Computed values

With PET-MAD-S 1.6 (machine-learned potential), we obtain for cubic antiperovskite Ca$_3$SiO (remark: without LO-TO splitting) a highest zone-center phonon frequency of 355 cm-1. Calculations on a 2D sheet of S2 Sn1 with GGA-PBE (remark: without LO-TO splitting) yield a highest zone-center phonon frequency of 343 cm-1. With GGA-PBEsol, we obtain for O4 Pt1 Ru1 (Cmmm, #65) (remark: without LO-TO splitting) a highest zone-center phonon frequency of 727 cm-1. With GGA-PBE, we obtain for cubic ReO$_3$ (remark: without LO-TO splitting) a highest zone-center phonon frequency of 688 cm-1. Calculations on SrFe2TiO6 (R3) with rigid-ion Morse (force field) (remark: without LO-TO splitting) yield a highest zone-center phonon frequency of 810 cm-1. Calculations on Ta1 W4 (C2/m, #12) with PET-OMat-S (machine-learned potential) (remark: without LO-TO splitting) yield a highest zone-center phonon frequency of 201 cm-1. With GGA-PBEsol, we obtain for Ga1 In1 P1 Sb1 (R3m, #160) (at the lattice parameters of InGaAsSb) (remark: without LO-TO splitting) a highest zone-center phonon frequency of 308 cm-1. Calculations on alpha-PbO (P4/nmm) (+1.5% biaxial strain in the (001) plane) with rev-vdW-DF2 (remark: without LO-TO splitting) yield a highest zone-center phonon frequency of 374 cm-1. Calculations on rock-salt AgCl (Fm-3m) with GFN1-xTB (tight binding) (remark: without LO-TO splitting) yield a highest zone-center phonon frequency of 126 cm-1. Experimentally, it has a highest zone-centre phonon of 119 cm⁻¹ (25 K, far-infrared reflection). Calculations on Al2 As1 Sb1 (P-4m2, #115) with PBEsol+D3(BJ)+SOC (remark: without LO-TO splitting) yield a highest zone-center phonon frequency of 365 cm-1. Calculations on β-PbO$_2$ (P4$_2$/mnm, #136) with GGA-PBE (remark: without LO-TO splitting) yield a highest zone-center phonon frequency of 577 cm-1. In experiments on PbO2 (P42/mnm), the highest zone-centre phonon is 653 cm⁻¹ (Raman). With GGA-PBE, we obtain for F3 Lu1 (Pm-3m, #221) (remark: doubtful; without LO-TO splitting) a highest zone-center phonon frequency of 418 cm-1. Measurements on F3 Lu1 (Pnma) find a highest zone-centre phonon of 528 cm⁻¹ (295 K, polarized Raman).